crystal & symmetry & functional & result & experimental value \\
\hline
Ba2Lu2O5 & Ima2 & r2SCAN with independent particles and HSE06's gap, at long wavelengths & static birefringence Δn (IPA) 0.016; independent-particle refractive index in the long-wavelength limit 1.90 & - \\
tetragonal Cu₂BeSiTe₄ & I4̄2m, tetragonal & r2SCAN with independent particles and HSE06's gap, at long wavelengths & static birefringence Δn (IPA) 0.103; independent-particle refractive index in the long-wavelength limit 3.11 & - \\
cupromolybdite (Cu₃Mo₂O₉) & - & r2SCAN+U with independent particles and r2SCAN+U's gap, at long wavelengths & static birefringence Δn (IPA) 0.058; independent-particle refractive index in the long-wavelength limit 2.18 & - \\
tetragonal NaNd₅Se₈ & I4̄, tetragonal & r2SCAN with independent particles and HSE06's gap, at long wavelengths & static birefringence Δn (IPA) 0.026; independent-particle refractive index in the long-wavelength limit 2.84 & - \\
orthorhombic ScSbTe₃ & Pnma, orthorhombic & r2SCAN with independent particles and HSE06's gap, at long wavelengths & static birefringence Δn (IPA) 0.290; independent-particle refractive index in the long-wavelength limit 3.83 & - \\
willemite-type zinc germanate & - & r2SCAN with independent particles and HSE06's gap, at long wavelengths & static birefringence Δn (IPA) 0.023; independent-particle refractive index in the long-wavelength limit 1.74 & refractive index 1.802 (hexagonal, at 589 nm, along c) \\
Ni3(AsO4)2 & Cmce & r2SCAN+U with independent particles and r2SCAN+U's gap, at long wavelengths & static birefringence Δn (IPA) 0.031; independent-particle refractive index in the long-wavelength limit 2.02 & - \\
orthorhombic ZrGe₂O₆ & Pbcn, orthorhombic & r2SCAN with independent particles and HSE06's gap, at long wavelengths & static birefringence Δn (IPA) 0.048; independent-particle refractive index in the long-wavelength limit 2.02 & - \\
tetragonal ordered CuGa₀.₅Al₀.₅Se₂ & I4̄, tetragonal & an independent-particle absorption spectrum (r2SCAN, shifted to HSE06's gap) & static birefringence Δn (IPA) 0.010; polarization-dependent absorption edge shift 0.12 eV; independent-particle refractive index in the long-wavelength limit 2.68; electronic contribution to the relative permittivity at the independent-particle level 7.18; calculated offset of the absorption edge above E_g 0.11 eV & CuGa0.5Al0.5Se2 (alloy, I-42d): electronic permittivity 6.48 (single crystal, in the basal plane, from reflectivity at 3000-4000 cm-1, infrared reflectivity) \\
orthorhombic ordered As₂Te₁.₅S₁.₅ & Pmc2₁, orthorhombic & r2SCAN with independent particles and HSE06's gap, at long wavelengths & static birefringence Δn (IPA) 2.470; independent-particle refractive index in the long-wavelength limit 5.45 & - \\
monoclinic SrSn₃S₄ & Pm, monoclinic & r2SCAN with independent particles and HSE06's gap, at long wavelengths & static birefringence Δn (IPA) 0.234; independent-particle refractive index in the long-wavelength limit 3.24 & - \\
beta-silver metavanadate & Cm, monoclinic & r2SCAN+rVV10 with independent particles and HSE06's gap, at long wavelengths & static birefringence Δn (IPA) 0.203; independent-particle refractive index in the long-wavelength limit 2.50 & - \\
tetragonal HfGeO₄ (hafnium germanate) & I4₁/a, tetragonal & r2SCAN with independent particles and HSE06's gap, at long wavelengths & static birefringence Δn (IPA) 0.048; independent-particle refractive index in the long-wavelength limit 2.00 & - \\
tetragonal Cu₂MgGeSe₄ & I4̄2m, tetragonal & r2SCAN+rVV10 with independent particles and HSE06's gap, at long wavelengths & static birefringence Δn (IPA) 0.163; independent-particle refractive index in the long-wavelength limit 2.85 & - \\
rhombohedral CdTi(BO₃)₂ & R3̄, rhombohedral & r2SCAN with independent particles and HSE06's gap, at long wavelengths & static birefringence Δn (IPA) 0.098; independent-particle refractive index in the long-wavelength limit 1.97 & - \\
Bi7O5F11 & C2 & r2SCAN with independent particles and HSE06's gap, at long wavelengths & static birefringence Δn (IPA) 0.082; independent-particle refractive index in the long-wavelength limit 1.98 & - \\
ZnCo3Fe8O16 & P1 & r2SCAN+U with independent particles and r2SCAN+U's gap, at long wavelengths & static birefringence Δn (IPA) 0.034; independent-particle refractive index in the long-wavelength limit 2.37 & - \\
triclinic LaBi₇Ti₆O₂₄ & P1, triclinic & r2SCAN with independent particles and HSE06's gap, at long wavelengths & static birefringence Δn (IPA) 0.047; independent-particle refractive index in the long-wavelength limit 2.32 & - \\
orthorhombic Ga₈GeO₁₄ & Pmc2₁, orthorhombic & r2SCAN with independent particles and HSE06's gap, at long wavelengths & static birefringence Δn (IPA) 0.024; independent-particle refractive index in the long-wavelength limit 1.75 & - \\
DySb3S6 & P21/m & r2SCAN+rVV10 with independent particles and HSE06's gap, at long wavelengths & static birefringence Δn (IPA) 0.265; independent-particle refractive index in the long-wavelength limit 3.02 & - \\
hexagonal Mg₂V₃O₈ & P6₃mc, hexagonal & r2SCAN+U with independent particles and r2SCAN+U's gap, at long wavelengths & static birefringence Δn (IPA) 0.557; independent-particle refractive index in the long-wavelength limit 2.53 & - \\
Zn2V3O8 & P63mc & r2SCAN+U with independent particles and r2SCAN+U's gap, at long wavelengths & static birefringence Δn (IPA) 0.517; independent-particle refractive index in the long-wavelength limit 2.71 & - \\
orthorhombic LiMnTiO₄ & Imma, orthorhombic & r2SCAN+U with independent particles and r2SCAN+U's gap, at long wavelengths & static birefringence Δn (IPA) 0.278; independent-particle refractive index in the long-wavelength limit 2.30 & - \\
cadmium silicon phosphide chalcopyrite & - & r2SCAN with independent particles and HSE06's gap, at long wavelengths & static birefringence Δn (IPA) 0.042; independent-particle refractive index in the long-wavelength limit 3.02 & size of the birefringence 0.05 (at 1060 nm, optically negative), refractive index 3.11 (at 1064 nm, along c, quoted index for the pump beam) \\